Crystal  Space group  Case  Theory  Remark  Result  observed
wurtzite-stannite Cu₂ZnGeS₄  -  -  PBEsol  -  mass density 4.488 g/cm^3; ⟨d<sub>NN</sub>⟩ 2.259 Å; a 7.379 Å; lattice constant b 6.433 Å; c 6.132 Å; ⟨d<sub>NN</sub>⟩ (Ge site, 4-fold coordination) 2.255 Å  density = 4.37 g/cm³ (orthorhombic, experimental density), a = 7.509, b = 6.479, c = 6.192 Å (powder, on the paper's own axes)
Ga2 In1 N3  #156  -  PET-OMat-S (machine-learned potential)  -  lowest Γ-point phonon frequency excluding acoustic modes (imaginary reported as negative) 89.65 cm⁻¹  -
In2GaP2As  Imm2  +0.75% biaxial strain in the (001) plane  PBE  -  E<sub>strained</sub> − E<sub>unstrained</sub> 0.750 meV per atom; ⟨σ<sub>∥</sub>⟩ (tension positive) 0.656 GPa  -
Ca1 O6 Pb1 Ti2  #25  using the CaPbZr<sub>2</sub>O<sub>6</sub> cell parameters  PBEsol  -  calculated energy band gap 1.95 eV  -
Li1 Ni1 P1  #62  -  PET-OMat-S (machine-learned potential)  -  formation enthalpy -0.69 eV per atom  -
Al1 In1 N2  #122  -  PBEsol  -  cell volume per atom 12.7 A^3/atom  -
Ge1 Si1 Ta1 Ti1  #25  using the ZrTiSiGe cell parameters  PBE  -  ⟨d<sub>NN</sub>⟩ 2.652 Å; ⟨d<sub>NN</sub>⟩ (Ta site, 12-fold coordination) 2.944 Å  -
Si8 Ti3 W1  #38  -  PET-OMat-S (machine-learned potential)  -  bulk elastic modulus 140 GPa  -
Al10 As1 P8 Sb1  #6  -  PBE+D3  doubtful: it includes the strain energy of another functional's geometry  formation enthalpy -0.56 eV per atom  -
Ga2 S3 Sb2 Te3  -  nanosheet  PBE  -  calculated energy band gap 0.48 eV  -
C3 Hf4 N1  #65  uniaxial [100] strain of +3%  PBE  -  DOS within ~0.2 eV of E<sub>F</sub> 0.166 states/eV per atom  -
Sr2HfSnO6  Fm-3m  at 4 GPa  MACE-MPA-0 (machine-learned potential)  without LO-TO splitting  ω<sub>max</sub>(Γ) 826 cm⁻¹  -
MgIn2HfO6  P-3m1  -  HSE03  -  calculated energy band gap 2.66 eV  -
Bi1 Mn1 Se3  #12  -  rev-vdW-DF2  -  formation enthalpy -0.30 eV per atom  -
zincblende InSb  #216  uniaxial [111] strain of +2.4%  PET-MAD-S 1.6 (machine-learned potential)  -  E<sub>strained</sub> − E<sub>unstrained</sub> 4.554 meV per atom; uniaxial stress (tension positive) 1.692 GPa  -
Fe1 Ni1 O6 Ti2  #146  (0001) in-plane biaxial strain of -1%  SevenNet-0 (machine-learned potential)  -  cell volume per atom 10.5 A^3/atom  -